First-principles data

vdW-DF-cx run on TaAgInSn (Pmmm) finished: average volume per atom = 19.4 Å³ per atom
CHGNet 0.3.0 (machine-learned potential) run on In2AlN3 (P-3m1, #164), -2.4% biaxial strain parallel to (0001) finished: average volume per atom = 11.2 Å³ per atom
DFT-PBEsol run on HfTiZnIn (P4mm), -1.2% biaxial strain in the (001) plane finished: average volume per atom = 17.6 Å³ per atom
DFT (LDA) run on GaAl6P7 (R3m, #160) finished: average volume per atom = 20.0 Å³ per atom
DFT (r2SCAN) run on HfNb2CN2 (Immm, #71) finished: average volume per atom = 11.3 Å³ per atom
DFT-PBEsol run on PtNiCu2 (P4/mmm, #123) finished: average volume per atom = 12.1 Å³ per atom
DFT-PBEsol run on KNaTeBr6 (P312), +0.5% uniaxial strain along [11-20] finished: average volume per atom = 36.1 Å³ per atom
PET-MAD-S 1.6 (machine-learned potential) run on Pd4AuIn (C2/m, #12) finished: average volume per atom = 16.1 Å³ per atom
PET-OMat-S (machine-learned potential) run on Hf3ZrSe8 (P2/m) finished: average volume per atom = 25.4 Å³ per atom
DFT (r2SCAN) run on Ti5Ir (P4/mmm, #123) finished: average volume per atom = 16.4 Å³ per atom
rev-vdW-DF2 run on Zr6PtSb2 (P-62m, #189), +3.6% biaxial strain parallel to (11-20) finished: average volume per atom = 22.6 Å³ per atom
DFT-PBEsol run on LaYRu2Ge2Si4 (Amm2, #38) finished: average volume per atom = 17.8 Å³ per atom
r2SCAN0+SOC run on Mg2PbGeAs4 (I-4) finished: average volume per atom = 26.3 Å³ per atom
DFT-PBEsol run on Rb2Na2HgAs2 (R-3m, #166) finished: average volume per atom = 35.0 Å³ per atom
r2SCAN+rVV10+SOC run on CaTiF6 (calcium hexafluorotitanate) (Fm-3m, #225) finished: average volume per atom = 17.3 Å³ per atom; vs experiment: CaTiF6 (R-3m): volume = 16.99 Å³/atom (diffraction)
CHGNet 0.3.0 (machine-learned potential) run on AlB3N4 (P-4m2, #115), +1.2% biaxial strain parallel to (001) finished: average volume per atom = 7.0 Å³ per atom
CAM-B3LYP run on CaVZnF6 (P312, #149), +2.4% biaxial strain parallel to (0001) finished: average volume per atom = 13.5 Å³ per atom
DFT-PBEsol run on AlTaO4 (Cmmm) finished: average volume per atom = 10.4 Å³ per atom; vs experiment: AlTaO4 (C2/m): volume = 11.73 Å³/atom (diffraction)
DFT-PBEsol run on InAl2P2As (I-4m2, #119) finished: average volume per atom = 22.8 Å³ per atom
mBEEF run on ordered Ge0.5Si2.5C (Pmm2, #25) finished: average volume per atom = 14.7 Å³ per atom
DFT-PBEsol run on Mo6CuAg (Pm-3, #200) finished: average volume per atom = 14.9 Å³ per atom
optB88-vdW run on ordered CaS0.5Se0.5 (P4/mmm, #123) finished: average volume per atom = 24.7 Å³ per atom
DFT (r2SCAN) run on K2SnHfSe4 (P2/m, #10) finished: average volume per atom = 28.2 Å³ per atom
DFT-PBEsol run on BiAsO4 (bismuth arsenate) (Pbcn, #60) finished: average volume per atom = 13.1 Å³ per atom; vs experiment: BiAsO4 (P21/c): volume = 13.35 Å³/atom (diffraction)